Compound & Space group & System & Method & Result & experiment \\
\hline
Bi3O4I & P4/mmm & - & CAM-B3LYP & computed minimum direct energy gap 5.269 eV & - \\
AlAsSeZn & R3m & - & LDA & V/N 22.0 Å^3/atom & - \\
Ir2SnPb3 & Pn-3m & +3% shear strain between [001] and [110] & GGA-PBEsol & E$_{strained}$ − E$_{unstrained}$ 0.775 meV atom⁻¹; shearing stress (τ) 0.350 GPa & - \\
WC-type molybdenum mononitride & P$\bar{6}$m2 & - & MS-B86bl & V/N 10.1 Å^3/atom & MoN (P63mc): volume = 10.01 Å³/atom (diffraction) \\